Simulation summary

Task: estimate the DFT-PBEsol result for CaSb (space group P6_3/mmc) (under biaxial strain of +3% in the (0001) plane) (remark: doubtful: the k-mesh, or the interpolation on it, may be too coarse).
Answer: atomic volume 33.2 Å^3/atom

Q: What does DFT-PBEsol give for Y2ZrP3 (space group P-3m1)?
A: The atomic volume is 20.4 Å^3/atom.

Q: What does rev-vdW-DF2 give for InSe3 (space group Cmcm)?
A: The atomic volume is 24.0 Å^3/atom.

Task: estimate the r2SCAN0 result for Fr3RbCu4 (space group Pmmm) (under biaxial strain of +1% in the (001) plane).
Answer: atomic volume 42.9 Å^3/atom

Task: estimate the DFT-PBEsol result for open-framework elemental silicon (Si24).
Answer: atomic volume 21.7 Å^3/atom
Measurements on Si (Fd-3m) find a volume of 20.02 Å³/atom (298 K, diffraction).

Q: What does DFT-PBEsol give for Ba4CuO5 (space group I4/m)?
A: The atomic volume is 18.4 Å^3/atom.

Task: estimate the DFT-r2SCAN result for PdNi2Si2 (space group I4/mmm) (at 4 GPa).
Answer: atomic volume 12.7 Å^3/atom

Q: What does DFT-PBEsol give for chalcopyrite ZnSiP2 (space group I-42d)?
A: The atomic volume is 18.7 Å^3/atom.

Q: What does DFT-r2SCAN give for Sr2Ni6Sn (space group C2/m) (under uniaxial strain of +0.5% in the [100] direction)?
A: The atomic volume is 16.8 Å^3/atom.

Task: estimate the SevenNet-0 (machine-learned potential) result for Ca2N2S (space group C2/c) (at 4 GPa) (remark: doubtful).
Answer: atomic volume 16.7 Å^3/atom

Q: What does DFT-PBEsol give for Nb6GaCo (space group Pm-3)?
A: The atomic volume is 16.2 Å^3/atom.

Q: What does PET-OMAD-S (machine-learned potential) give for CdHg3S2TeSe (space group Imm2) (Imm2 order with 100% unlike pairs)?
A: The atomic volume is 28.2 Å^3/atom.

Q: What does DFT-PBEsol give for Ag5Pd3 (space group Amm2)?
A: The atomic volume is 15.8 Å^3/atom.

Task: estimate the DFT-PBEsol result for InGaAl2P2SbAs (space group Cm).
Answer: atomic volume 24.1 Å^3/atom

Task: estimate the MACE-MPA-0 (machine-learned potential) result for Fe3CoAl4 (space group P4/mmm) (at 4 GPa).
Answer: atomic volume 11.3 Å^3/atom

Q: What does DFT-PBEsol give for MgCdHg2Se4 (space group R3m) (R3m atomic arrangement with 40% mixed pairs)?
A: The atomic volume is 28.1 Å^3/atom.

Task: estimate the PET-MAD-S 1.6 (machine-learned potential) result for Hf3Pd2Al3 (space group P-62m).
Answer: atomic volume 18.2 Å^3/atom

Task: estimate the optB88-vdW result for ScPd6Te (space group P4/mmm).
Answer: atomic volume 16.8 Å^3/atom

Q: What does r2SCAN+D3(BJ) give for C10H12O8 (space group P-1) (at 2 GPa)?
A: The atomic volume is 8.4 Å^3/atom.
Experimentally, C10H12O8 (P-1) at ambient pressure has a volume of 9.93 Å³/atom (295 K, diffraction).

Q: What does N12 give for Bi3As5Te6 (space group Pm) (under biaxial strain of +2% in the (001) plane)?
A: The atomic volume is 29.7 Å^3/atom.

Q: What does DFT-r2SCAN give for ScNi4Zn (space group F-43m)?
A: The atomic volume is 12.5 Å^3/atom.

Q: What does PET-OMat-S (machine-learned potential) give for CoPtMn2 (space group I-4m2)?
A: The atomic volume is 12.9 Å^3/atom.

Task: estimate the DFT-r2SCAN result for Ta2Ni3PdAu2 (space group C222).
Answer: atomic volume 14.3 Å^3/atom

Q: What does DFT-r2SCAN give for Au3InSn3 (space group R-3)?
A: The atomic volume is 25.0 Å^3/atom.

Task: estimate the DFT-r2SCAN result for CaPb2S3 (space group P-3m1).
Answer: atomic volume 25.6 Å^3/atom

Q: What does DFT-r2SCAN give for Hf2PtNiGe2 (space group R3m)?
A: The atomic volume is 17.8 Å^3/atom.

Q: What does N12 give for Ba4Co4SiGe3 (space group I4mm) (under biaxial strain of +0.5% in the (001) plane)?
A: The atomic volume is 25.7 Å^3/atom.

Q: What does rev-vdW-DF2 give for orthorhombic stannous selenide (space group Pnma)?
A: The atomic volume is 27.4 Å^3/atom.
In the lab, SnSe (Fm-3m) shows a volume of 27.27 Å³/atom (diffraction).

Q: What does PET-OMat-S (machine-learned potential) give for ScB3N4 (space group Cm)?
A: The atomic volume is 8.7 Å^3/atom.

Q: What does PET-OMat-S (machine-learned potential) give for InAl4NSb4 (space group I-4) (at 1 GPa)?
A: The atomic volume is 24.9 Å^3/atom.

Task: estimate the rVV10 result for VBr3 (space group C2/m) (spins alternating (100) planes).
Answer: atomic volume 26.8 Å^3/atom

Q: What does PET-MAD-S 1.6 (machine-learned potential) give for ordered AlAs0.375Sb0.625 (space group R3m) (at 2 GPa)?
A: The atomic volume is 26.1 Å^3/atom.